First-principles data

PBEsol gives Ga2Al2AsP3 (Pm) a highest zone-centre vibration of the computed cell of 436.0 cm⁻¹ and an energy of mixing from GaAlAs2 and GaAlP2 in the Pmn21 structure of 0.952 meV/atom. PET-OMat-S (machine-learned potential) predicts that Cd1 Sn1 Te3 (R3m) has a shear modulus (Hill average) of 10.91 GPa, a Young's modulus (Hill average) of 30.16 GPa, an elastic constant C11 of 58.90 GPa, an elastic constant C12 of 34.40 GPa, an elastic constant C13 of 33.98 GPa and an elastic constant C33 of 59.78 GPa. Stillinger-Weber (force field) gives zincblende zinc sulfide (F-43m) a volume of 19.7 Å³/atom. Measurements on it find a volume of 19.78 Å³/atom (diffraction). PBEsol gives a neutral Al-on-Te antisite in Al2CTe (R3m) (64-atom cell) (remark: doubtful) a net spin moment of the cell of 0.250 μB and a largest spin moment on one atom of 0.014 μB.